DFT results

* GdSI, Bi substituting for S in a sheet, 1 in 12: DFT (PBEsol) (remark: doubtful: the run may have ended in a false, metastable or unconverged electronic or spin state) total spin moment m$_{s}$ of the cell 85 μ_B
* SnZrBr6 [R-3], (11-20) surface, 17.1 Å film: rMS-RPBEl CBM depth below vacuum 4.71 eV
* tetragonal MnNi$_{2}$Al$_{3}$ [P4/mmm, tetragonal]: DFT-LDA net magnetic moment μ 0.35 μ_B/atom
* tetragonal Sn$_{2}$TiO$_{4}$ [P4$_{2}$/mbc, tetragonal], substitutional iron impurity at the tin site (FeSn), 1/8 substitution: HISS calculated maximum bandgap in the neighbourhood of the Fermi energy 2.265 eV, calculated energy separation between the highest filled and lowest empty states 2.265 eV, total spin moment m$_{s}$ of the cell 4 μ_B, highest spin moment of any atom 3.413 μ_B [experiment: Sn2TiO4 (P42/mbc): optical gap = 1.5 eV (roughly, the onset of the photovoltage, at an unstated temperature, by surface photovoltage spectroscopy, on a powder)]
* tetragonal Zr$_{5}$RuCo$_{4}$(110) slab [P4/mmm, tetragonal], film thickness 6.7 Å: r2SCAN meta-GGA E$_{surf}$ 2.06 J/m²
* monoclinic Pd$_{2}$Pt$_{3}$Te [C2/m, monoclinic]: vdW-DF3-opt2 mean atomic volume 16.5 Å³ per atom
* rhombohedral Sc$_{7}$CoBr$_{12}$ [R$\bar{3}$, rhombohedral], substitutional selenium impurity at the bromine site (SeBr) (site 1 of 2), doped with 4.17% selenium: BEEF-vdW total spin moment m$_{s}$ of the cell 0.999 μ_B, highest spin moment of any atom 0.127 μ_B
* monoclinic FeCoP$_{4}$ [P2/m, monoclinic], substitutional carbon impurity at the phosphorus site (CP) (next to 2 Co, 1 Fe and 1 P), 1/16 substitution: DFT (PBEsol) electronic DOS in a window of about ±0.4 eV centered on the Fermi energy 0.326 states/eV per atom, spin polarisation in the vicinity of the Fermi level -4.09 %, total spin moment m$_{s}$ of the cell 0.471 μ_B, highest spin moment of any atom 0.146 μ_B
* Ta4W3Mo4 [C2/m]: EAM (force field) wavenumber of the lowest-lying optical phonon at the Brillouin zone centre (negative if imaginary) 55.07 cm-1
* tetragonal ordered Hf$_{0.2}$Zr$_{0.2}$Ti$_{0.6}$N [I4mm, tetragonal]: PET-OMAD-S (machine-learned potential) elastic stiffness coefficient c$_{44}$ 114.2 GPa, Hill-averaged Poisson ratio 0.257
* orthorhombic HfNiGe(100) slab [Pnma, orthorhombic], film thickness 9.7 Å: r2SCAN meta-GGA E$_{surf}$ 2.40 J/m²
* monoclinic W$_{3}$Ta$_{2}$NbPt$_{6}$ [C2/m, monoclinic]: PET-OMat-S (machine-learned potential) mean atomic volume 16.0 Å³ per atom